tetragonal intermetallic MnNi₃Al₂Zn₂ (space group P4mm) (2 + 2 superlattice) was studied in MACE-MPA-0 (machine-learned potential), where its bulk modulus equals 136 GPa.
monoclinic hafnium tin chloride HfSnCl₈ (space group P2) (1 + 1 superlattice) was studied in PET-OMAD-S+D3(BJ) (machine-learned potential), where its bulk modulus equals 13 GPa.
Within PET-MAD-S 1.6 (machine-learned potential), HfZrCN (space group Pm) (2 + 2 superlattice) is found to have a bulk modulus of 210 GPa.
Within MACE-MPA-0 (machine-learned potential), monoclinic magnesium cadmium oxide MgCdO₂ (space group Cm) is found to have a bulk modulus of 94 GPa.
rhombohedral WTeO₆ (space group R32) (2 + 2 superlattice) was studied in SevenNet-0 (machine-learned potential), where its bulk modulus equals 70 GPa.
Within GGA-PBE, B2 KCl (space group Pm-3m) is found to have a bulk modulus of 20 GPa. When KCl (Pm-3m) is measured, the bulk modulus is 28.7 GPa (B2, high-pressure phase, extrapolated to zero pressure, static compression).
Within PET-OMAD-S (machine-learned potential), orthorhombic Cd₂Zn₂S₂TeSe (space group Fmm2) (1 + 1 superlattice) is found to have a bulk modulus of 57 GPa.
Ga2SbAs (space group P-4m2) (2 + 2 superlattice) was studied in PET-MAD-S 1.6 (machine-learned potential), where its bulk modulus equals 56 GPa.
cubic calcium hydride CaH₂ (space group Fm-3m) was studied in r²SCAN+D3(BJ), where its bulk modulus equals 46 GPa.
zinc-blende GaSb (space group F-43m) was studied in r²SCAN, where its bulk modulus equals 54 GPa. As measured, it has a bulk modulus of 56.9 GPa (zincblende, elastic constants).
Within GGA-PBEsol, trigonal Al₂AsP (space group P3m1) (3 + 3 superlattice) is found to have a bulk modulus of 79 GPa.
Within MACE-MPA-0 (machine-learned potential), trigonal copper scandium aluminum oxide Cu₂ScAlO₄ (space group P-3m1) (1 + 1 superlattice) is found to have a bulk modulus of 136 GPa.
Within MACE-MPA-0 (machine-learned potential), tetragonal intermetallic AgNi₂In (space group P4/mmm) is found to have a bulk modulus of 120 GPa.
Within MACE-MPA-0 (machine-learned potential), In4N2SbAs (space group Pmm2) (1 + 1 superlattice) is found to have a bulk modulus of 67 GPa.
rhombohedral NiCoSi₂Ge₂ (space group R-3m) (2 + 2 superlattice) was studied in MACE-MPA-0 (machine-learned potential), where its bulk modulus equals 146 GPa.
monoclinic Ta₂TiZrSi₃Ge (space group Pm) (1 + 1 superlattice) was studied in PET-MAD-S 1.6 (machine-learned potential), where its bulk modulus equals 148 GPa.
Within EAM (force field), cubic intermetallic TiWAl₄ (space group F-43m) is found to have a bulk modulus of 123 GPa.
CuAu-ordered Ga2AsP (space group P-4m2) (1 + 1 superlattice) was studied in LDA, where its bulk modulus equals 84 GPa.
Within LDA, monoclinic Sn₄SSeTe₂ (space group Pm) is found to have a bulk modulus of 40 GPa.
hexagonal Nb₅TaC₃N₃ (space group P-62m) (2 + 2 superlattice) was studied in SevenNet-0 (machine-learned potential), where its bulk modulus equals 273 GPa.
Within SevenNet-0 (machine-learned potential), rhombohedral In₂PSb (space group R3m) is found to have a bulk modulus of 38 GPa.
rhombohedral SnHfCO (space group R3m) was studied in SevenNet-0 (machine-learned potential), where its bulk modulus equals 65 GPa.
Within Stillinger-Weber (force field), Cd4S2TeSe (space group Pm) (1 + 1 superlattice) is found to have a bulk modulus of 54 GPa.
beta-AgLi (space group Pm-3m) was studied in GGA-PBE, where its bulk modulus equals 42 GPa.
Within SevenNet-l3i5 (machine-learned potential), TaWMo2As2P2 (space group Pm) (1 + 1 superlattice) is found to have a bulk modulus of 162 GPa.
Within PET-OMAD-S (machine-learned potential), monoclinic PtTiSiGe (space group P2₁) (2 + 2 superlattice) is found to have a bulk modulus of 145 GPa.
L10 PdNi (1 + 1 superlattice) was studied in MEAM (force field), where its bulk modulus equals 188 GPa.
Within r²SCAN, trigonal SnK₂GeSb₂ (space group P3m1) (2 + 2 superlattice) is found to have a bulk modulus of 26 GPa.
Within EAM (force field), tetragonal intermetallic Ti₄CoNiCu₂ (space group P4mm) (1 + 1 superlattice) is found to have a bulk modulus of 115 GPa.
monoclinic Ga₃Al₃P₄As₂ (space group Cm) (1 + 1 superlattice) was studied in GFN1-xTB (tight binding), where its bulk modulus equals 62 GPa.
Within PET-OMat-S (machine-learned potential), orthorhombic intermetallic FeCoNi (space group Pmc2₁) (2 + 2 superlattice) is found to have a bulk modulus of 126 GPa. As measured, FeCoNi (alloy, Fm-3m) has a bulk modulus of 177 GPa (from single-crystal sound velocities).
tetragonal barium bismuth antimonide Ba₄BiSb (space group P4/mmm) (2 + 2 superlattice) was studied in PET-OMAD-S (machine-learned potential), where its bulk modulus equals 23 GPa.